We ran DFT (r2SCAN) on Ca2Cu3AlGe4 in P-4m2 and found that its bulk modulus is 85 GPa.

We ran r2SCAN+rVV10 on Ca2MgAl in Fm-3m and found that its volume is 27.6 Å³/atom.

We ran HSE06 with spin-orbit coupling on corundum-type Ti2O3 in R-3c and found that its excess of the least direct gap over the band gap by HSE06 with spin-orbit coupling is 0.09 eV and its narrowing of HSE06's band gap by spin-orbit coupling is 0.02 eV.

When CePt2Si2 in P4/nmm is calculated with DFT (r2SCAN), the largest atomic moment is 0.86 μB, the magnetisation is 0.00 T, the size of the spin polarisation at Fermi level is 0.00 % and the lead of parallel spins over the best other order is -17 meV per magnetic atom.

We ran r2SCAN0 on AlAsO4 in P3_121 and found that its computed least direct gap is 7.75 eV, its density is 3.36 g/cm³ and its energy above competing phases is -100 meV/atom. When it is measured, the density is 3.25 g/cm³.

We ran DFT-PBEsol on the cobalt interstitial (Co_i) in Hf5Si3N in P6_3/mcm and found that its binding energy of one added Co atom is -1.98 eV, its volume that one added Co atom takes up is 13.5 Å³ and its change of the cell's net moment with one Co atom added is 0.00 μB.

We ran RPBE on the (11-23) Mg9Ge5 surface in P6_3/m and found that its adsorption energy of C by RPBE is 2.78 eV.

When LaAsTe in Pnma is calculated with r2SCAN+rVV10, the density is 6.64 g/cm³, the energy above competing phases is -58 meV/atom and the cohesive energy is 4.79 eV/atom.

We ran DFT (r2SCAN) on InSiTe3 in P-31m and found that its volume is 32.9 Å³/atom.

We ran DD-r2SCANH with spin-orbit coupling on Sr2Sb2O7 in Imma and found that its computed band gap is 4.67 eV. Experimentally, Sr2Sb2O7 (Imma) has a band gap of 4.0 eV (weberite).

When MgFeIr in P4/nmm is calculated with DFT (r2SCAN), the volume is 15.1 Å³/atom.

We ran DFT (r2SCAN) on LuBiS3 in Pnma and found that its magnetic moment is 0.00 μB/atom.

When Sc2Ir2Al in Immm is calculated with DFT (r2SCAN), the formation energy is -1.03 eV/atom.

We ran r2SCAN+U on YCu8Mn7O16 in P-1 and found that its density is 5.34 g/cm³ and its energy above competing phases is 35 meV/atom.

We ran DFT (r2SCAN) on the (0001) Ti3Ni4Ga2 surface in P-3m1 (NSP calculation) and found that its work function is 2.90 eV.

We ran DFT (r2SCAN) on the copper interstitial (Cu_i) in V2SiO7 in Pa-3 and found that its binding energy of one added Cu atom is -1.41 eV, its volume that one added Cu atom takes up is 4.8 Å³ and its change of the cell's net moment with one Cu atom added is 1 μB.

When La2IrO6 in P2_1/c is calculated with DFT (r2SCAN), the shear modulus is 38 GPa and the Young's modulus is 99 GPa.

We ran HSE06 with spin-orbit coupling where it matters, over all directions on La6WO12 in R-3 and found that its electron effective mass is 17.89 m_e.

We ran DFT (r2SCAN) on the (001) Sc5HfN4 surface in C2/m and found that its surface energy is 1.78 J/m2.

We ran DFT (r2SCAN) on IrSb in P63/mmc and found that its formation energy is -0.23 eV/atom.

We ran hybrid DFT (HSE06) on CaTe3O8 in C2/c and found that its formation energy is -1.39 eV/atom.

We ran hybrid DFT (HSE06) on GdBiSe3 in Pnma and found that its computed least direct gap is 1.95 eV.

We ran DFT (r2SCAN) on ordered Zr0.9375Ti0.0625O2 in P1 and found that its density is 5.70 g/cm³, its energy above competing phases is 10 meV/atom and its cohesive energy is 7.48 eV/atom.

We ran DFT (r2SCAN) on Sc3MgAl in Cmcm and found that its elongation of the equilibrium shape is 1, its flatness of the equilibrium shape is 1.01, its share of the equilibrium shape on its main form of face is 37 %, its mean surface energy of the equilibrium shape is 1.31 J/m², its formation energy of a 5 nm particle is -0.005 eV per atom and its sphericity of the equilibrium shape is 0.95.

When ZnIn2TeS3 in Pm is calculated with r2SCAN+rVV10, the magnetic moment is 0.00 μB/atom.

We ran r2SCAN+rVV10 on HgPb7 in Fm-3m and found that its density is 11.62 g/cm³, its energy above competing phases is 9 meV/atom, its cohesive energy is 2.80 eV/atom and its states at Fermi level is 0.40 per eV per atom.

When ordered Sc0.5Ga0.5N in Pmc2_1 is calculated with hybrid DFT (HSE06), the least vertical distance from the electrons' band to the next, near its edge, in HSE06, up to 5 eV is 1.16 eV.

When the (103) surface of V5GaC2 in Immm is calculated with DFT (r2SCAN), the work function is 4.93 eV.

We ran DFT (r2SCAN) on the (111) Heusler Ni2NbGa surface in Fm-3m (NSP calculation) and found that its work function is 4.84 eV.

When LiGe2N3 in Cmc21 is calculated with hybrid DFT (HSE06), the computed least direct gap is 4.41 eV and the computed band gap with spin-orbit coupling is 4.41 eV. When LiGe2N3 (Cmc21) is measured, the band gap is 4.16 eV.

When the beryllium interstitial (Be_i) in Cu2CdGeSeS3 in Cm is calculated with the study of a defect (r2SCAN, against HSE06's band edges), the defect's formation energy in mid-gap, under the growth that favours it is 2.83 eV and the interstitial's formation energy in mid-gap, from its element is 1.00 eV.

When YAg2Ga2Al7S16 in C2 is calculated with hybrid DFT (HSE06), the magnetic moment is 0.00 μB/atom.